DFT results

Within HSE06@PBE, ordered ZnS0.5Se0.5 (#156) (biaxial ε∥ = +1.5%, (0001) plane) is found to have a calculated band gap of 2.75 eV.

MnCoFe2 (#160) (biaxial ε∥ = -1.5%, (0001) plane) was studied in PBEsol, where its mean density of states in a window of roughly ±0.2 eV centred on EF equals 1.501 states/eV per atom, its mean Fermi velocity ⟨vF⟩ equals 2.501 10⁵ m/s, its spin polarisation of the electronic states near the Fermi level equals -5.18 % and its highest spin magnetic moment among all atomic sites equals 1.946 μ_B.

SnTiS3Se (#156) was studied in rev-vdW-DF2, where its formation energy equals -0.69 eV/atom.

When unstrained NiSi2 (Fm-3m) is measured, the volume is 13.17 Å³/atom (diffraction). CaF2-type NiSi2 (-1% uniaxial deformation along [111]) was studied in LDA, where its cell volume per atom equals 12.8 Å3/atom.

Ga2AlSb3 (P3m1) was studied in GLLB-SC, where its electron band mass equals 0.04 m_0.

Within PBEsol+D3, Zn3Cd3S5Se (#156) is found to have a calculated band gap of 1.12 eV.

Within SevenNet-l3i5 (machine-learned potential), BiAuCs2Br6 (#123) is found to have a bulk modulus B0 of 19 GPa.

ordered In0.5Ga0.5P0.5Sb0.5 (#46) was studied in PBE, where its formation energy equals -0.15 eV/atom.

Within LDA, Mn2Ge2Se3Te (Pm) (-2.4% uniaxial strain along [100]) is found to have a mean density of states in a window of roughly ±0.2 eV centred on EF of 0.361 states/eV per atom, a spin polarisation of the electronic states near the Fermi level of -10.61 % and a highest spin magnetic moment among all atomic sites of 4.090 μ_B.

An ultrathin sheet of TiSTe was studied in r2SCAN (remark: doubtful), where its E_vac − EF equals 5.05 eV.

Within PET-OMat-S (machine-learned potential), Co8Nb2TaTi (#160) is found to have a cell volume per atom of 12.5 Å3/atom.

Experimentally, unstrained Ni3Fe (Cu3Au type, Pm-3m) has a saturation moment per atom of 1.2 μB (ordered, approximate). Within r2SCAN, L12 Ni3Fe (Pm-3m) (-1.5% biaxial strain in the (001) plane) is found to have a magnetization M of 1.31 μ_B/atom.

Within PBEsol, PbBaCl6 (#166) (remark: without LO-TO splitting) is found to have a maximum zone-center phonon frequency (no LO-TO splitting) of 269 cm-1.

Within PBE, a sheet of AlTaSe2Te2 (+1.5% uniaxial strain along a shortest lattice vector) (remark: doubtful) is found to have a strain energy of 1.471 meV/atom.

As measured, unstrained Al5Co2 (D8_11 type, P63/mmc) has a = 7.68, c = 7.61 Å. As measured, unstrained Al5Co2 (P63/mmc) has a density of 4.329 g/cm³ (X-ray). Al5Co2 (#194) (biaxial ε∥ = +3%, (0001) plane) was studied in r2SCAN, where its lattice parameter a equals 7.833 Å, its lattice parameter c equals 7.410 Å, its calculated density equals 4.264 g/cc, its avg. NN distance rNN equals 2.417 Å, its shortest bond length from Co to its first coordination sphere equals 2.366 Å and its longest Co–neighbour distance in the first coordination sphere equals 3.011 Å.

AuRhCs4C4 (#164) was studied in PBE, where its electron band mass equals 0.41 m_0.

ScRuBi2O6 (#123) was studied in PBE, where its mean density of states in a window of roughly ±0.2 eV centred on EF equals 0.342 states/eV per atom, its spin polarisation of the electronic states near the Fermi level equals -36.96 % and its highest spin magnetic moment among all atomic sites equals 0.668 μ_B.

In experiments on AlN (F-43m), the smallest direct gap is 5.93 eV (film, spectroscopic ellipsometry). Within PBE+D3, AlN (#225) is found to have a calculated minimum direct energy gap of 5.560 eV.

Within r2SCAN+D3(BJ), SI (Aea2) (on the lattice of SBr) is found to have an avg. NN distance rNN of 2.219 Å and a mean first-shell distance at the I site of 2.491 Å.

Within WC, an ultrathin sheet of ZrSnS2Te2 is found to have a mean density of states in a window of roughly ±0.2 eV centred on EF of 0.268 states/eV per atom.

Within LDA, ordered AlP0.5As0.5 (#156) (biaxial ε∥ = -2%, (0001) plane) is found to have a low-frequency dielectric constant of 10.8.

Ga2AlBN4 (P3m1) was studied in HSE06@PBE, where its calculated minimum direct energy gap equals 4.303 eV.

SnGaCo2 (#123) (at 9 GPa) was studied in PBEsol (remark: doubtful: the average over energy may be far from the value at the Fermi level itself, and can even change the other way), where its mean density of states in a window of roughly ±0.2 eV centred on EF equals 0.480 states/eV per atom and its spin polarisation of the electronic states near the Fermi level equals 13.53 %.

Within SevenNet-l3i5 (machine-learned potential), WPt (Pmma) (remark: without LO-TO splitting) is found to have a maximum zone-center phonon frequency (no LO-TO splitting) of 183 cm-1.

ordered Ge0.75Si0.25O2 (#3) (biaxial ε∥ = -0.5%, (001) plane) was studied in PBE (remark: doubtful), where its harmonic mean of the directional hole effective masses equals 0.916 m_0.

cubic In2Ge2O7 (+1% biaxial strain in (110), no Poisson relaxation) was studied in PBE, where its electron band mass equals 0.15 m_0.

When PbBaO3 (phase not stated) is measured, the Debye temperature is 166 K (oxygen-deficient, n-type). Within PBE, cubic PbBaO3 is found to have a polycrystalline P-wave velocity of 4.746 km/s, a vt (polycrystal) of 2.744 km/s and a θD from the mean sound velocity of 356.5 K.

Within PBEsol, HfC (P-6m2) is found to have an energy relative to the rock-salt phase of 782.0 meV/atom.

Within rigid-ion Morse (force field), ordered Sn0.25Si0.75O2 (#47) is found to have a cell volume per atom of 9.2 Å3/atom.

Ti2V2Si3Pd (#47) was studied in PBEsol, where its cell volume per atom equals 13.5 Å3/atom.

Within SevenNet-0 (machine-learned potential), Sn4MgS3Se2 (#8) is found to have a bulk modulus B0 of 45 GPa.

Within PBE, HfKCsF6 (#156) is found to have an electron band mass of 0.55 m_0.